Simulation summary

crystal, space group, case, theory, cell volume per atom [Å^3/atom], lab value
ThNi2Al intermetallic, Pmma, -, r2SCAN, 17, -
CuSrTeF, P21/m, spin polarization neglected, r2SCAN, 21, -
Cr8Rh, I4/mmm, -, r2SCAN, 13, -
YMnFeO5 (yttrium manganese iron oxide), Pbam, -, r2SCAN+U, 11, -
Cu7Mn11O24 (copper manganese oxide), P1, -, r2SCAN+U, 10, -
Cu4NiSe4 (copper nickel selenide), I-42m, -, r2SCAN, 19, -
crednerite MnCuO2, -, -, r2SCAN+U+rVV10, 11, volume 11.38 Å³/atom (diffraction)
V4Mo3Al, P4/mmm, -, r2SCAN, 14, -
Al2CTe, I-42d, -, r2SCAN+rVV10, 19, -
MoO3, R3m, -, r2SCAN, 14, MoO3 (Pnma): volume 12.69 Å³/atom (diffraction)
GaAl2P3O12, C2, -, r2SCAN, 13, -
Ba2CoNi4Ge4, C2/m, -, r2SCAN, 19, -